| Compound | Symmetry | Case | lab value | Functional | Remark | CBM depth below vacuum [eV] |
|---|---|---|---|---|---|---|
| monoclinic BiSb3Se4Te2 | Pm, #6 | two-dimensional structure, 2 layers | - | PBE+D3(BJ) | - | 4.71 |
| 2H-tin(IV) sulfide | P-3m1, #164 | two-dimensional structure, 4 layers | SnS2 (P-3m1): electron affinity 4.2 eV | PBE+D3(BJ) | - | 5.22 |
| monoclinic BiSbS3 | C2/m, #12 | two-dimensional structure, 2 layers | - | HSEsol | - | 4.90 |
| GaAlPSb | R3m | (11-20) surface, 4.1 Å film | - | LDA | - | 3.75 |
| rock-salt YN | Fm-3m | (110) surface, 8.7 Å film | - | SCAN | - | 2.49 |
| rhombohedral Ga2NAs(11-20) | R3m, #160 | 3.6 Å film | - | LDA | - | 3.54 |
| β-Si3N4 | P63/m | (0001) surface, 7.3 Å film | Si3N4 (amorphous): electron affinity 2.1 eV | HSE06@PBE | - | 3.34 |
| trigonal Ga3PAsSb(11-20) | P3m1, #156 | 8.1 Å film | - | MS2 | - | 4.08 |
| B1 lead sulphide(001) | - | 17.7 Å film | PbS (Fm-3m): electron affinity 4.6 eV (300 K) | GGA-PBE | - | 3.36 |
| zinc-blende ZnS | F-43m | (110) surface, 5.8 Å film | electron affinity 3.8 eV ((110) face, photoemission ionisation energy minus band gap) | HSE06@PBE | - | 3.35 |
| rhombohedral CaMgS2(10-10) | R-3m, #166 | 4.5 Å film | - | PBE+D3 | - | 2.81 |
| Hf3ZrSe8 | - | two-dimensional structure | - | r²SCAN | - | 5.00 |
| monoclinic InAlN2(010) | Cm, #8 | 8.3 Å film | - | HSE06@PBE | - | 3.97 |
| InGaO3 | R-3 | (0001) surface, 9.4 Å film | - | PBE+D3(BJ) | - | 4.80 |
| Ga2SeTe | - | two-dimensional structure | - | PBE+D4 | doubtful | 4.09 |
| monoclinic Bi2Sb4Se2Te7 | C2/m, #12 | two-dimensional structure, 2 layers | - | PBE+D3(BJ) | - | 4.44 |